GGA-PBEsol gives MgCo2B2 (I4/mmm) a V/N of 9.6 A^3/atom.

GGA-PBEsol predicts that MgBePN3 (Cm) has a V/N of 9.5 A^3/atom.

r2SCAN+SOC predicts that Si3Ge7 (R3m) (-2% biaxial strain in the (0001) plane) has a V/N of 21.2 A^3/atom.

rVV10 gives AuO2F6 (P-1) (at 1 GPa) a V/N of 12.7 A^3/atom. Measurements on AuO2F6 (P-1) at ambient pressure find a volume of 13.06 Å³/atom (diffraction).

DFT-LDA gives Mg4CuGa (I422) (+1.5% (100) biaxial strain) a V/N of 18.2 A^3/atom.

r2SCAN meta-GGA gives Ca2NI (P63/mmc) a V/N of 22.7 A^3/atom.

MACE-MPA-0 (machine-learned potential) gives PbSiO3 (Pm-3m) a V/N of 10.7 A^3/atom. Experimentally, PbSiO3 (P2/c) has a volume of 14.79 Å³/atom (diffraction).

MACE-MPA-0 (machine-learned potential) gives Au4Al2Sn3BiSb2 (I-42m) a V/N of 24.9 A^3/atom.